GGA-PBE run on rock-salt ZrN [Fm-3m] finished: cell length a = 4.594 Å, density = 7.210 g/cm³, average nearest-neighbour interatomic distance = 2.297 Å; vs measured: a = 4.585 Å (NaCl type, single crystal, neutron diffraction), density = 7.349 g/cm³ (NaCl type, X-ray density)
GGA-PBEsol run on CdZnO₂ [No. 160] finished: cell length a = 3.354 Å, lattice constant c = 16.96 Å, density = 6.322 g/cm³, average nearest-neighbour interatomic distance = 2.013 Å
rev-vdW-DF2 run on SnPS₃ [No. 12] finished: cell length a = 6.375 Å, lattice parameter b = 12.13 Å, lattice constant c = 6.867 Å, density = 3.248 g/cm³, average nearest-neighbour interatomic distance = 2.202 Å, lattice angle β of the conventional cell = 108.7 deg; vs measured: SnPS3 (monoclinic, second modification): density = 3.57 g/cm³ (X-ray density)
GGA-PBE run on thenardite (Na₂SO₄) [No. 70] finished: cell length a = 5.934 Å, lattice parameter b = 9.957 Å, lattice constant c = 12.46 Å, density = 2.562 g/cm³, average nearest-neighbour interatomic distance = 1.745 Å; vs measured: a = 5.868, b = 9.829, c = 12.302 Å (diffraction, on the paper's own axes), density = 2.67 g/cm³ (293 K)
GGA-PBE run on orthorhombic NiGe finished: cell length a = 5.398 Å, lattice parameter b = 3.484 Å, lattice constant c = 5.845 Å, density = 7.935 g/cm³, average nearest-neighbour interatomic distance = 2.355 Å, shortest Ge nearest-neighbour distance = 2.355 Å; vs measured: a = 5.381, b = 3.428, c = 5.811 Å (diffraction, on the paper's own axes)
GGA-PBE run on BaLaGaO₄ [No. 107], uniaxially strained by -3% along [001] finished: cell length a = 4.015 Å, lattice constant c = 12.61 Å, density = 6.700 g/cm³, average nearest-neighbour interatomic distance = 2.155 Å, shortest O nearest-neighbour distance = 2.011 Å, mean lateral strain ε_lat = 1.099 %
GGA-PBE run on Ni₁₅Al₄Sb [No. 123] finished: cell length a = 3.604 Å, lattice constant c = 17.82 Å
GGA-PBE run on breithauptite (NiSb) [No. 194], +1.5% biaxial strain parallel to (0001) finished: cell length a = 4.029 Å, lattice constant c = 5.097 Å, density = 8.365 g/cm³, average nearest-neighbour interatomic distance = 2.600 Å, shortest Sb nearest-neighbour distance = 2.652 Å, first-shell Sb bond distance (max.) = 2.652 Å; vs measured: unstrained NiSb (NiAs type, P63/mmc): a = 3.942, c = 5.155 Å; unstrained NiSb (breithauptite, P63/mmc): density = 8.1 g/cm³
r²SCAN run on Ge₂Si₅C₅ [No. 8], at 4 GPa (remark: doubtful: the cells may differ in a second way, such as a distortion that only some of them made, so their differences needn't come from the stated change) finished: cell length a = 17.91 Å, lattice parameter b = 2.617 Å, lattice constant c = 6.614 Å, density = 3.782 g/cm³, shortest Si nearest-neighbour distance = 1.796 Å, first-shell Si bond distance (max.) = 2.617 Å
GGA-PBEsol run on VTaO₄ [No. 119], magnetic moments reversed on every other (110) plane finished: cell length a = 3.902 Å, lattice constant c = 9.303 Å, density = 6.937 g/cm³, average nearest-neighbour interatomic distance = 1.975 Å
GGA-PBEsol run on CdHgZnS₃ [No. 156] finished: cell length a = 4.009 Å, lattice constant c = 9.950 Å, density = 5.689 g/cm³, average nearest-neighbour interatomic distance = 2.426 Å
PBE+D3(BJ) run on VSn₄S₉Se [No. 156], -2.4% biaxial strain parallel to (0001) finished: cell length a = 3.522 Å, lattice constant c = 29.39 Å, density = 4.698 g/cm³, average nearest-neighbour interatomic distance = 2.523 Å, shortest V nearest-neighbour distance = 2.385 Å, first-shell V bond distance (max.) = 2.555 Å